[DFT (PBEsol)] ErPtSb [P42/mmc]: ρ = 11.22 g/cm^3, nearest-neighbor distance averaged over all atoms = 2.861 Å
[rVV10] C₁₃H₁₆Ru [P2₁2₁2₁, no. 19], at 8 GPa: calculated band gap = 2.9 eV
[PET-OMat-S (machine-learned potential)] CuAg₉ [C2/m, no. 12], -1% uniaxial strain along [001]: total energy per atom referenced to zero strain = 0.274 meV/atom, uniaxial normal stress (compression negative) = -0.495 GPa
[DFT (r2SCAN)] Hf₂GeSiO₈ [I4̄, no. 82], +0.5% biaxial strain in the (001) plane: calculated min. direct gap = 5.276 eV
[DFT (r2SCAN)] YLu5Ru4Ni2 [I4/mmm], at 3 GPa: unit-cell parameter a = 4.683 Å, lattice parameter c = 19.46 Å, ρ = 11.56 g/cm^3, nearest-neighbor distance averaged over all atoms = 2.825 Å, minimum distance from Lu to its nearest neighbors = 2.801 Å, maximum distance from Lu to its first-shell neighbors = 3.311 Å
[hybrid DFT (HSE06)] Ni₄RuCo₃Si₄ [P1̄, no. 2] (remark: doubtful: the cells may be in different spin or electronic states, so their differences needn't come from the stated change): DOS near EF (about ±0.4 eV) = 0.497 states/eV per atom
[GW (G₀W₀@HSE06)] β-indium monoselenide: calculated min. direct gap = 1.552 eV; vs observed: band gap = 1.34 eV (12 K, photoluminescence)
[hybrid DFT (HSE06)] HfNa₂Cs₂Se₄ [C222, no. 21], on the lattice of Cs2Na2HfTe4: calculated min. direct gap = 3.323 eV
[DFT (PBEsol)] Bi₂SnGa₉ [P4/mmm, no. 123]: heat of formation = 0.1 eV per atom
[DFT (PBEsol)] CoNb₂Si₃ [Cmmm, no. 65]: heat of formation = -0.4 eV per atom
[MACE-MPA-0 (machine-learned potential)] PbTa2O6 [P4/mmm]: lowest zone-center optical phonon frequency (negative if imaginary) = -60.51 1/cm
[r2SCAN+D3(BJ)] TaZrSe₄ [P3̄m1, no. 164]: volume = 24 Å³ per atom
[DFT (r2SCAN)] Cu₂SrSiS₄ [P4̄2c, no. 112], at 4.5 GPa: harmonic mean of the directional hole effective masses = 1.396 mₑ
[HLE17] CsCl₃ [R3̄m, no. 166]: electron effective mass = 2.62 mₑ
[OFR2] calcium peroxide [Pna2₁, no. 33]: volume = 12 Å³ per atom
[hybrid DFT (HSE06)] TaRh2Al5 [Cm]: heat of formation = -0.6 eV per atom
[vdW-DF2] InYI [P3̄m1, no. 164]: volume = 36 Å³ per atom
[DFT-LDA] C₄H₁₀F₄GeS₂ [P2₁/c, no. 14]: calculated min. direct gap = 4.464 eV
[DFT (PBEsol)] AgCo₇Ta₄ [R3̄m, no. 166], -1% uniaxial strain along [1-100]: volume = 13 Å³ per atom
[DFT (r2SCAN)] Cd4STe3 [R3m]: bulk modulus K = 44 GPa
[GLLB-SC] BaSiTe₃ [C2/m, no. 12]: harmonic mean of the directional hole effective masses = 0.525 mₑ
[DFT (r2SCAN)] Zn₆RuIrLa₈ [Cmmm, no. 65], at 2 GPa: unit-cell parameter a = 7.302 Å, lattice constant b = 14.73 Å, lattice parameter c = 7.298 Å, ρ = 7.602 g/cm^3, nearest-neighbor distance averaged over all atoms = 3.140 Å, minimum distance from Ru to its nearest neighbors = 3.130 Å
[DFT (PBEsol)] CdPb₅SeTe₅ [P3m1, no. 156], -2.4% biaxial strain in the (0001) plane, other dimensions held (remark: doubtful: two programs disagree under PBEsol): total energy per atom referenced to zero strain = 12.87 meV/atom
[hybrid DFT (HSE06)] Pb₃Ba [Pm3̄m, no. 221]: volume = 33 Å³ per atom